Simulation summary

[r²SCAN] orthorhombic NiB in Cmcm, under biaxial strain of +1% in the (001) plane: mean atomic volume = 8.0 Å^3/atom; vs experiment: unstrained NiB (Cmcm): volume 8.02 Å³/atom (diffraction)
[LDA] galena (PbS): mean atomic volume = 25.1 Å^3/atom; vs experiment: volume 26.15 Å³/atom (diffraction)
[vdW-DF] B2 CoAl in Pm-3m: mean atomic volume = 12.1 Å^3/atom
[PBE] B2 RuGa: mean atomic volume = 14.0 Å^3/atom; vs experiment: volume 13.64 Å³/atom (diffraction)
[PBEsol] tetragonal ordered Sc0.25In0.25Al0.5N in P4mm: mean atomic volume = 10.3 Å^3/atom
[LDA] In3GaSb4 in P-43m: mean atomic volume = 31.7 Å^3/atom
[PBE] rock-salt ZrN, at 4 GPa: mean atomic volume = 12.1 Å^3/atom; vs experiment: ZrN (Fm-3m) at ambient pressure: volume 11.99 Å³/atom (diffraction)
[PBEsol] monoclinic Ga2S3: mean atomic volume = 21.2 Å^3/atom; vs experiment: volume 21.34 Å³/atom (294 K, diffraction)
[PET-MAD-S 1.6 (machine-learned potential)] antifluorite Li2Te, uniaxial strain ∥ [111]: +2.4%: mean atomic volume = 23.2 Å^3/atom; vs experiment: unstrained Li2Te (Fm-3m): volume 22.93 Å³/atom (diffraction)
[GFN1-xTB (tight binding)] α-Sn in Fd-3m, +1.5% biaxial strain in the (001) plane: mean atomic volume = 34.8 Å^3/atom; vs experiment: unstrained Sn (Fd-3m): volume 34.19 Å³/atom (diffraction)
[r²SCAN] tetragonal NaAlGa in P4/nmm: mean atomic volume = 21.4 Å^3/atom
[AM05] D03 Cu3Al, under biaxial strain of +1.6% in the (001) plane: mean atomic volume = 12.0 Å^3/atom